We ran LDA on SrCaTiSnO6 [Pmm2] and found that its electron effective mass is 1.73 electron masses. When SrZrGaSb [Amm2] (-1% uniaxial strain along [100]) is calculated with SevenNet-0 (machine-learned potential) (remark: doubtful: it relaxed to a cell whose proportions differ from the given one's by over 8%), the volume is 27.9 Å³ per atom. When NbTaTiSi₆ [#3] is calculated with PBEsol, the volume is 14.2 Å³ per atom. When Ga₂AlYN₄ [#160] (in the YScGa₂N₄ lattice) is calculated with PBEsol, the hole mass (harmonic mean over directions) is 0.497 m_e. When Al₄Ni₃Co [#6] is calculated with MACE-MPA-0 (machine-learned potential), the formation energy is -0.53 eV per atom. When HfSi2O6 [C222] (at 12 GPa) is calculated with LAK, the calculated smallest direct gap is 4.596 eV. When Hg₂Sr [#191] is calculated with LDA, the density of states within about 0.2 eV of the Fermi level is 0.599 states/eV per atom, the Poisson's ratio (Hill average) is 0.309, the longitudinal speed of sound in a polycrystal is 3.104 km/s, the transverse speed of sound in a polycrystal is 1.631 km/s and the elastic Debye temperature is 185.2 K. We ran PBEsol on La₂Si₂O₇ [#11] (+0.5% (001) biaxial strain) and found that its volume is 14.7 Å³ per atom. As measured, unstrained La2Si2O7 (P-1) has a volume of 13.17 Å³/atom (diffraction). We ran vdW-DF-cx on Si2CGe [Pmn21] (+1.2% shear strain between [001] and [010]) and found that its density of states within about 0.2 eV of the Fermi level is 0.126 states/eV per atom. We ran LDA (VWN) on VTiC2 [P-6m2] and found that its density of states within about 0.2 eV of the Fermi level is 0.352 states/eV per atom and its mean Fermi velocity is 4.248 10⁵ m/s. We ran PBE+U on InEuBa₂P₃ [#62] and found that its magnetic moment is 1.00 μB per atom. When Fe4CoNi [Pm] (+4.5% shear strain between [100] and [010]) is calculated with vdW-DF-C09, the density of states within about 0.2 eV of the Fermi level is 0.938 states/eV per atom, the spin polarisation near the Fermi level is -36.15 % and the largest spin moment on one atom is 2.512 μB.